First-principles data

At the PBE level, LaAlSi in I41md shows a length of lattice vector a of 4.324 Å, a lattice constant c of 14.68 Å, a crystallographic density Dx of 4.694 g cm⁻³, a mean nearest-neighbour (NN) spacing of 2.721 Å, a minimum distance from Al to its nearest neighbors of 2.450 Å and a distance from Al to its farthest first-shell neighbor of 2.483 Å. In experiments on it, a = 4.306, c = 14.664 Å (single crystal, 150 K, single-crystal X-ray diffraction).